{"compound": "Li3VTe4", "space_group": "#215", "method": "LDA", "theoretical lowest direct band-gap energy E_dir [eV]": 1.053}
{"compound": "BeZn4Se3Te2", "space_group": "#44", "method": "PBEsol", "theoretical lowest direct band-gap energy E_dir [eV]": 1.186}
{"compound": "Li2AcGaSe3S", "space_group": "Cm", "method": "SCAN0", "theoretical lowest direct band-gap energy E_dir [eV]": 3.901}
{"compound": "ordered In1.5Al0.5S3", "space_group": "#8", "method": "rVV10", "theoretical lowest direct band-gap energy E_dir [eV]": 0.996}
{"compound": "ZrPd2O6", "space_group": "#162", "system": "+1% uniaxial strain along [1-100], other dimensions held", "method": "mBJ", "theoretical lowest direct band-gap energy E_dir [eV]": 2.095}
{"compound": "GaAl2As3", "space_group": "#119", "method": "r2SCAN", "theoretical lowest direct band-gap energy E_dir [eV]": 1.743}
{"compound": "CuInZrSe3", "space_group": "#11", "method": "r²SCAN+rVV10", "theoretical lowest direct band-gap energy E_dir [eV]": 0.300}
{"compound": "Ag2GaScS4", "space_group": "#82", "method": "HSE06", "theoretical lowest direct band-gap energy E_dir [eV]": 3.120, "harmonic mean of the directional hole effective masses [m_e]": 2.217}
{"compound": "CaTl2Br4", "space_group": "#12", "method": "DD-PBE0", "theoretical lowest direct band-gap energy E_dir [eV]": 5.030}
{"compound": "MgCdZn2O4", "space_group": "#65", "system": "+0.75% shear strain between [010] and [001]", "method": "HSE06", "theoretical lowest direct band-gap energy E_dir [eV]": 2.522, "strain energy per atom [meV atom⁻¹]": 0.110, "τ [GPa]": 0.451}
{"compound": "B20 iron monosilicide", "system": "+3% biaxial strain in the (001) plane, other dimensions held", "method": "HSE12", "remark": "doubtful: the k-points may have missed a band edge, or a crossing of bands", "theoretical lowest direct band-gap energy E_dir [eV]": 2.000, "expt.": "unstrained FeSi (cubic FeSi (B20), P213): smallest direct gap = 0.07 eV (single crystal, 7 K, spectroscopic ellipsometry)"}
{"compound": "Cs2HgBr3Cl", "space_group": "#8", "method": "HSE06", "theoretical lowest direct band-gap energy E_dir [eV]": 3.572}
{"compound": "Cs3SeO4F", "space_group": "#215", "method": "HSE06", "theoretical lowest direct band-gap energy E_dir [eV]": 5.918}
{"compound": "PbSi4O9", "space_group": "#5", "method": "HSE06", "theoretical lowest direct band-gap energy E_dir [eV]": 4.958}
{"compound": "barium orthogermanate (Ba2GeO4)", "space_group": "#139", "method": "sX-LDA", "theoretical lowest direct band-gap energy E_dir [eV]": 4.342}
{"compound": "Cu2GaAlSe4", "space_group": "#82", "method": "ωB97X", "theoretical lowest direct band-gap energy E_dir [eV]": 6.121}
{"compound": "SrBi2O4", "space_group": "#12", "system": "on the lattice of CaBi2O4", "method": "GLLB-SC", "theoretical lowest direct band-gap energy E_dir [eV]": 3.886}
{"compound": "CsCa4As3", "space_group": "P4/mmm", "method": "GW (G₀W₀@r²SCAN)", "theoretical lowest direct band-gap energy E_dir [eV]": 1.948}
{"compound": "Ag3VTe4", "space_group": "#215", "method": "HSE06", "theoretical lowest direct band-gap energy E_dir [eV]": 1.476}
{"compound": "CsPbIrH6", "space_group": "#156", "method": "PBEsol", "theoretical lowest direct band-gap energy E_dir [eV]": 2.176}
{"compound": "BaTl2Se4", "space_group": "#66", "method": "TM", "theoretical lowest direct band-gap energy E_dir [eV]": 1.397}
{"compound": "Ba2InO3F", "space_group": "P4/nmm", "system": "+1% biaxial strain in the (001) plane", "method": "WC", "theoretical lowest direct band-gap energy E_dir [eV]": 2.632}
{"compound": "WZ indium phosphide", "system": "-4.5% biaxial strain in the (10-10) plane, other dimensions held", "method": "PBEsol+D3(BJ)", "theoretical lowest direct band-gap energy E_dir [eV]": 0.902, "expt.": "InP (P63mc): band gap = 1.42 eV (nanostructure, 300 K, photoluminescence)"}
{"compound": "LiTaIrIn", "space_group": "#216", "method": "PBEsol", "theoretical lowest direct band-gap energy E_dir [eV]": 1.418}